monoclinic Au3GaSn in P2_1/m, (001) facet, d_slab = 8.6 Å
functional: r²SCAN+SOC
calculated energy band gap: 0.0 eV

Zr6V5BiC2 in R3m, far pair
functional: PBEsol
density of states within about 0.4 eV of the Fermi energy: 1.144 states/eV per atom
defect pairing energy (negative when pairing is favourable): 0.426 eV

rhombohedral NaLuPo2 in R-3m, (11-20) facet, d_slab = 8.8 Å
functional: PBEsol
ionization energy: 4.7 eV

orthorhombic NiSn2 in Pnma, (010) facet, d_slab = 4.0 Å
functional: r²SCAN+rVV10
E_surf: 1.0 J/m^2

trigonal Co2Ag3Cu in P3m1, (11-20) facet, d_slab = 6.7 Å
functional: PBEsol
density of states within about 0.2 eV of the Fermi energy: 0.894 states/eV per atom
spin polarization near the Fermi level: -61.32 %
maximum local spin moment: 1.794 μ_B

monoclinic Ba2SrCaTe4 in P2/m, Br incorporated on the Te sublattice (Br_Te) (next to 3 Ba, 2 Ca and 1 Sr), 1 in every 16 substituted
functional: r²SCAN+rVV10
substitution energy: -0.1 eV

tetragonal SnGeSi4 in I-4m2, neutral Si vacancy (V_Si) (next to 2 Ge and 2 Si), 30-atom supercell, elemental reference states
functional: LDA
remark: doubtful: it includes the strain energy of another functional's geometry
formation enthalpy: 3.5 eV

TaTi5C4Si2 in P-3m1, V substituting for Ti (site 1 of 3), 1 in 20
functional: PBEsol
substitution energy: 0.6 eV

tetragonal Si11C in P-4m2, neutral C vacancy (V_C), 48-atom simulation cell
functional: rev-vdW-DF2
density of states within about 0.4 eV of the Fermi energy: 0.090 states/eV per atom

orthorhombic ZrInSb2 in Amm2, (010) facet, d_slab = 5.9 Å
functional: PBEsol
E_surf: 1.1 J/m^2

hexagonal Mg14GaSn in P-6m2, neutral interstitial N atom (N_i), 32-atom supercell, elemental reference states
functional: vdW-DF3-opt2
remark: doubtful: it includes the strain energy of another functional's geometry
formation enthalpy: -1.7 eV

orthorhombic CdSe in Pmmn, (100) facet, d_slab = 10.8 Å
functional: HISS
ionization energy: 6.6 eV
expt.: CdSe (P63mc): ionisation energy 6.62 eV (photoemission)

rhombohedral RbLi2InCl6 in R-3, neutral Cl vacancy (V_Cl), 30-atom simulation cell
functional: LDA
total spin moment per cell: 1 μ_B
maximum local spin moment: 0.460 μ_B

tetragonal HfAg3 in P4/nmm
functional: SG4
density of states within about 0.4 eV of the Fermi energy: 0.354 states/eV per atom

tetragonal Pt4PdCu4 in I4/mmm
functional: SCAN+rVV10
density of states within about 0.4 eV of the Fermi energy: 0.766 states/eV per atom

low quartz (SiO2)
functional: MACE-MPA-0 (machine-learned potential)
isotropic shear modulus μ (Hill approximation): 42.38 GPa
polycrystalline Young's modulus (Hill): 90.42 GPa
C11: 85.88 GPa
C12: 1.11 GPa
C13: 11.91 GPa
C33: 92.83 GPa
expt.: shear modulus 44.3 GPa (295 K, Voigt-Reuss-Hill average of measured elastic constants), Young's modulus 76 GPa (quartz, single crystal, whisker, along whisker axis), C11 86 GPa (quartz, single crystal, adiabatic), C12 6.87 GPa (quartz, single crystal), C13 11.9 GPa (quartz, single crystal, 293 K), C33 105.75 GPa (α-quartz, single crystal, 293 K, ultrasonic)